Computed values

According to LAK, P2 Sc1 Zr1 (space group R3̄m) has an average DOS within approximately ±0.2 eV of the Fermi level of 0.371 states/eV per atom and a Fermi-surface average of vF of 6.512 10⁵ m/s.
According to WC, C3 Ge2 Pb5 (space group I4̄m2) (remark: doubtful) has an average DOS within approximately ±0.2 eV of the Fermi level of 0.155 states/eV per atom.
According to HSE06 hybrid DFT, Cu2 Ga6 La1 Y1 (space group Amm2) has an average DOS within approximately ±0.2 eV of the Fermi level of 0.220 states/eV per atom.
According to r2SCAN meta-GGA, C4 Ti3 Zr1 (space group P6̄m2) (at the lattice parameters of Hf₃ZrC₄) has an average DOS within approximately ±0.2 eV of the Fermi level of 0.218 states/eV per atom.
According to r2SCAN+rVV10, Pt1 Te5 (space group Cmmm) (under an applied pressure of 1.5 GPa) has an average DOS within approximately ±0.2 eV of the Fermi level of 0.312 states/eV per atom.
According to BEEF-vdW, As1 La4 Te3 (space group Cmmm) has an average DOS within approximately ±0.2 eV of the Fermi level of 0.625 states/eV per atom.
At the r2SCAN meta-GGA level, Cu2 Fe1 Pd1 (space group P4mm) (+1% [100] uniaxial strain) shows an average DOS within approximately ±0.2 eV of the Fermi level of 0.504 states/eV per atom, a Fermi-surface average of vF of 4.935 10⁵ m/s, a degree of spin polarisation around EF of -43.44 %, a maximum site-projected spin moment of 3.195 μB, an E(ε) − E(0) of 0.487 meV per atom and an applied uniaxial stress (σ > 0 for tension) of 1.315 GPa.
At the r2SCAN meta-GGA level, Al5 Cu1 (space group P2/m) (at the lattice parameters of AgAl₅) shows an average DOS within approximately ±0.2 eV of the Fermi level of 0.367 states/eV per atom.
According to DFT (PBEsol), BaAuInGa2 (space group Imm2) has an average DOS within approximately ±0.2 eV of the Fermi level of 0.403 states/eV per atom, a G_VRH of 27.57 GPa, a Young's modulus (Voigt–Reuss–Hill average) of 71.76 GPa, a ħω_p (directional average) of 5.163 eV, a (ρλ)_avg over directions of 14.45 10⁻¹⁶ Ω m² and an isotropic Poisson ratio (VRH) of 0.302.
According to DFT-LDA, HfRh2Al (space group Fm-3m) has an average DOS within approximately ±0.2 eV of the Fermi level of 0.754 states/eV per atom and a Fermi-surface average of vF of 3.484 10⁵ m/s.
At the DFT-LDA level, hcp Rh (space group P63/mmc) (at 4 GPa) shows an average DOS within approximately ±0.2 eV of the Fermi level of 1.531 states/eV per atom, a ħω_p (directional average) of 8.781 eV, an intraband plasma frequency ωp (E ∥ ab) of 8.221 eV, a c-axis Drude plasma frequency of 9.805 eV, a (ρλ)_avg over directions of 3.578 10⁻¹⁶ Ω m² and an in-plane ρ0 × λ (⊥ c) of 4.408 10⁻¹⁶ Ω m². In experiments on Rh (Fm-3m), the product of resistivity and mean free path is 4.5 10⁻¹⁶ Ω m² (film, by Fuchs' model, Fuchs-Sondheimer fit of resistivity against thickness). In experiments on Rh (Fm-3m) at ambient pressure, the plasma energy is 5.19 eV (from infrared Drude fit, optical) and the plasma energy is 4.16 eV (from infrared Drude fit, optical).
At the HSE06 hybrid DFT level, Ga1 Ni1 Pd1 Zr1 (space group F4̄3m) (at the lattice parameters of ZrPdNiSn) (remark: doubtful: the cells may be in different spin or electronic states, so their differences needn't come from the stated change) shows an average DOS within approximately ±0.2 eV of the Fermi level of 0.536 states/eV per atom.
According to LAK, GaAl4N3As2 (space group R3m) has an average DOS within approximately ±0.2 eV of the Fermi level of 0.125 states/eV per atom.
According to DFT (PBEsol), Fe5 Hf1 (space group F4̄3m) (+2.4% [110] uniaxial strain) has an average DOS within approximately ±0.2 eV of the Fermi level of 0.843 states/eV per atom, a degree of spin polarisation around EF of -21.36 %, a maximum site-projected spin moment of 2.840 μB, an E(ε) − E(0) of 4.956 meV per atom and an applied uniaxial stress (σ > 0 for tension) of 5.413 GPa.
At the DFT-LDA level, O1 Ti6 (space group P3̄1m) shows an average DOS within approximately ±0.2 eV of the Fermi level of 0.809 states/eV per atom.
At the r2SCAN-L level, Co1 Ge1 Ta1 (space group P4/nmm) (+1.5% [001] uniaxial strain) shows an average DOS within approximately ±0.2 eV of the Fermi level of 0.426 states/eV per atom.
According to LDA (VWN), Al1 Li2 (space group Cmmm) has an average DOS within approximately ±0.2 eV of the Fermi level of 0.284 states/eV per atom.
At the HSE06 hybrid DFT level, SrCa2CuN (space group P4/mmm) shows an average DOS within approximately ±0.2 eV of the Fermi level of 0.475 states/eV per atom.
At the rMS-RPBEl level, Ni2As (space group P4/nmm) shows an average DOS within approximately ±0.2 eV of the Fermi level of 0.858 states/eV per atom.
At the DFT (PBEsol) level, In1 Pd3 (space group P6₃/mmc) shows an average DOS within approximately ±0.2 eV of the Fermi level of 0.834 states/eV per atom, a G_VRH of 44.25 GPa, a Young's modulus (Voigt–Reuss–Hill average) of 122.3 GPa, a C11 of 228.0 GPa, a C12 of 156.1 GPa and a C13 of 124.3 GPa.
According to DFT (PBEsol), Mg2GaSi (space group Amm2) (-0.75% uniaxial strain along [100]) has an average DOS within approximately ±0.2 eV of the Fermi level of 0.231 states/eV per atom, a Fermi-surface average of vF of 8.193 10⁵ m/s, an E(ε) − E(0) of 0.394 meV per atom and an applied uniaxial stress (σ > 0 for tension) of -0.876 GPa.
At the HSE06 hybrid DFT level, Mo2 Rh1 V1 (space group P4/mmm) shows an average DOS within approximately ±0.2 eV of the Fermi level of 0.762 states/eV per atom and a Fermi-surface average of vF of 3.839 10⁵ m/s.
According to r2SCAN+SOC, Ti3C2 (space group R-3c) (on the lattice of Mo3C2) has an average DOS within approximately ±0.2 eV of the Fermi level of 0.573 states/eV per atom.
According to HSE06 hybrid DFT, A15 Cr₃Si (biaxial ε∥ = -3.6%, (001) plane) has an average DOS within approximately ±0.2 eV of the Fermi level of 0.469 states/eV per atom, an E(ε) − E(0) of 62.56 meV per atom and a mean biaxial stress (tension positive) of -27.24 GPa.